Computed values

In the lab, Mn3ZnC (Pm-3m) shows an ordered moment of 1.3 μB (powder, for Mn, 295 K, neutron diffraction). Within r2SCAN, Mn3ZnC in Pm-3m is found to have a site-projected magnetic moment of Mn of 3.05 μ_B, a site-projected magnetic moment of Zn of -0.19 μ_B and a site-projected magnetic moment of C of -0.24 μ_B.

Within r2SCAN, KYbP2O7 in P21/c is found to have a site-projected magnetic moment of Yb of 0.95 μ_B.

Y2ScAg2 in P4/mbm was studied in r2SCAN, where its site-projected magnetic moment of Y equals 0.13 μ_B, its site-projected magnetic moment of Sc equals 0.51 μ_B and its site-projected magnetic moment of Ag equals 0.04 μ_B.

CrNi15Al4 in P4/mmm was studied in r2SCAN, where its site-projected magnetic moment of Cr equals -2.29 μ_B.

LaPd2O4 in I41/a was studied in r2SCAN, where its site-projected magnetic moment of Pd equals 0.13 μ_B and its site-projected magnetic moment of O equals 0.04 μ_B.

Ba3InSi in C2/m was studied in r2SCAN, where its site-projected magnetic moment of In equals 0.12 μ_B.

Ag2CoSn3Se8 in R-3m was studied in r2SCAN, where its site-projected magnetic moment of Co equals 1.25 μ_B.

CaPb2PuO6 in P21/c was studied in r2SCAN, where its site-projected magnetic moment of Pu equals 1.92 μ_B.

Within r2SCAN+U+rVV10, Cd5MnCl12 in C2/m is found to have a site-projected magnetic moment of Mn of 4.51 μ_B.

Within r2SCAN, La5Ni2In in I4/mcm is found to have a site-projected magnetic moment of Ni of 0.06 μ_B.

Within r2SCAN+U+rVV10, CsGeVI6 in C2 is found to have a site-projected magnetic moment of V of 2.05 μ_B.

Within r2SCAN, CeBiNpN2 in I4mm is found to have a site-projected magnetic moment of Ce of 0.25 μ_B, a site-projected magnetic moment of Bi of -0.07 μ_B, a site-projected magnetic moment of Np of 2.46 μ_B and a site-projected magnetic moment of N of -0.12 μ_B.

Na2Ca2NpO6 in C2/m was studied in r2SCAN+U, where its site-projected magnetic moment of Np equals 1.05 μ_B.

Rb2PaO4 in I4/mmm was studied in r2SCAN, where its site-projected magnetic moment of Pa equals 0.11 μ_B.

Within r2SCAN, Nb2MoMn in Fm-3m is found to have a site-projected magnetic moment of Nb of -0.40 μ_B, a site-projected magnetic moment of Mo of 0.18 μ_B and a site-projected magnetic moment of Mn of 1.63 μ_B.

Within r2SCAN, V6Mn5Co in Immm is found to have a site-projected magnetic moment of Co of 0.91 μ_B.

As measured, CrVO4 (Cmcm) has an ordered moment of 2.1 μB (powder, for Cr, 4.2 K, low-resolution neutron diffraction). Within r2SCAN+U, CrVO4 (chromium vanadate) in P21 is found to have a site-projected magnetic moment of Cr of 2.36 μ_B and a site-projected magnetic moment of V of 0.17 μ_B.

Within r2SCAN, Tl-1201 (TlBa2CuO5) is found to have a site-projected magnetic moment of Cu of -0.07 μ_B.

ZrNb2Co9 in R-3m was studied in r2SCAN, where its site-projected magnetic moment of Zr equals -0.41 μ_B and its site-projected magnetic moment of Nb equals 0.05 μ_B.

Within r2SCAN+U, MnGaRuO6 in P42nm is found to have a site-projected magnetic moment of Mn of 2.55 μ_B and a site-projected magnetic moment of Ru of -1.50 μ_B.

Within r2SCAN, WFe4Ni in F-43m is found to have a site-projected magnetic moment of W of -0.93 μ_B, a site-projected magnetic moment of Fe of 2.22 μ_B and a site-projected magnetic moment of Ni of 0.41 μ_B.

Within r2SCAN+U, Na14Fe2O9 in P-1 is found to have a site-projected magnetic moment of Fe of 3.30 μ_B.

Within r2SCAN, ordered Ca2In0.5Ga0.5 in C2/c is found to have a site-projected magnetic moment of In of 0.07 μ_B and a site-projected magnetic moment of Ga of 0.12 μ_B.

When CrSe (P63/mmc) is measured, the ordered moment is 2.9 μB (powder, for Cr, in the basal plane, neutron diffraction). Within r2SCAN, NiAs-type CrSe in P63/mmc is found to have a site-projected magnetic moment of Cr of 3.71 μ_B and a site-projected magnetic moment of Se of -0.10 μ_B.

CH8CuN2O5P2 in C2/c was studied in r2SCAN+rVV10, where its site-projected magnetic moment of Cu equals 0.73 μ_B.

Within r2SCAN, Y5Pd2In in I4/mcm is found to have a site-projected magnetic moment of In of 0.04 μ_B.

Within r2SCAN+U, Ca2FeRhO6 in P-1 is found to have a site-projected magnetic moment of Rh of 0.88 μ_B.

MnPd14Bi in P4/mmm was studied in r2SCAN, where its site-projected magnetic moment of Mn equals 4.26 μ_B.

TiVWCo9 in R3m was studied in r2SCAN, where its site-projected magnetic moment of Ti equals -0.51 μ_B, its site-projected magnetic moment of V equals -1.13 μ_B and its site-projected magnetic moment of W equals -0.35 μ_B.

Within r2SCAN+U, Fr2KPuBr6 in Fm-3m is found to have a site-projected magnetic moment of Pu of 4.79 μ_B.

Within r2SCAN, Na2AcOsO6 in P21/c is found to have a site-projected magnetic moment of Os of 0.45 μ_B.

Within r2SCAN+U, BaYCoMnO5 in P4mm is found to have a site-projected magnetic moment of Co of -2.36 μ_B and a site-projected magnetic moment of Mn of 3.52 μ_B.